First-principles data

formula; symmetry; system; theory; remark; result; measured
Mo8Cr; I4/mmm; -; HSE06 hybrid DFT; -; formation enthalpy 0.15 eV per atom; -
Al2SeSCl2; Pm; uniaxial [010] strain of +2.4%, laterally clamped; GW (G0W0@HSE06); -; calculated band gap Eg 5.85 eV; -
Ca3Ta2O3Se4; P63; at the lattice parameters of Ca3Ta2O3S4; vdW-DF-cx; doubtful: the average over energy may be far from the value at the Fermi level itself, and can even change the other way; average DOS within approximately ±0.4 eV of the Fermi level 0.265 states/eV per atom; -
B2Al5As4Bi3; R3m; on the lattice of B2Al5As4Sb3; r2SCAN meta-GGA; -; "mean NN distance 2.395 Å; average of the 4 shortest interatomic distances from the Bi site 2.523 Å"; -
6R-TaSe2; R3m; +1% biaxial strain in the (0001) plane; HSEsol; -; calculated band gap Eg 0.00 eV; unstrained TaSe2 (phase not stated): band gap = 0 eV (a metal, no gap)
Sr3Bi2Se6; R-3m; -2.4% uniaxial deformation along [1-100]; r2SCAN+D3(BJ); -; mean transverse strain ε_trans 0.761 %; -
CuNCO; Cm; +1.2% uniaxial deformation along [010]; DFT (PBEsol); -; conduction-band effective mass 1.41 m₀; -
Sc3RhCu2Al3; P-62m; -; DFT (PBEsol); -; calculated band gap Eg 0.00 eV; -
C9H3Cl2NO2S; C2/c; -; HSE06+D3; -; "cell length a 18.23 Å; unit-cell parameter b 5.825 Å; cell length c 19.31 Å; ρ_calc 1.776 g/cm³; mean NN distance 1.318 Å; lattice parameter β (conventional cell) 108.5 degrees"; a = 18.03 Å (single crystal, 120 K, single-crystal X-ray diffraction, on the paper's own axes)
Y4InGaN2; P-6m2; -; PET-OMat-S (machine-learned potential); -; formation enthalpy -1.09 eV per atom; -
Ta3MoC4; R-3m; -; PET-MAD-S 1.6 (machine-learned potential); -; "polycrystalline shear modulus in the Voigt-Reuss-Hill approximation 140.1 GPa; E_Hill 357.3 GPa; elastic tensor component C11 442.4 GPa; elastic tensor component C12 154.8 GPa; elastic tensor component C13 201.3 GPa; elastic tensor component C33 383.1 GPa"; -
Pd2CoSn4; C2/m; -; r2SCAN meta-GGA; -; V/N 20.0 Å3/atom; -
TiNi4Zn2Ge; P4/mmm; P4/mmm ordering, 67% unlike pairs; r2SCAN meta-GGA; -; "average DOS within approximately ±0.4 eV of the Fermi level 0.578 states/eV per atom; total energy with respect to the P4/mmm configuration with 100% unlike-atom pairs -43.53 meV/atom"; -
Cd2Pb2SbPAs2; P1; at the lattice parameters of Mg2Pb2SbPAs2; DFT (PBEsol); -; average DOS within approximately ±0.4 eV of the Fermi level 0.158 states/eV per atom; -
Mg5RhZn; P4/mmm; -; r2SCAN meta-GGA; -; formation enthalpy -0.17 eV per atom; -
C4H7I2NTe2; Cc; +2.4% uniaxial deformation along [001]; HSE06 hybrid DFT; doubtful; conduction-band effective mass 1.81 m₀; -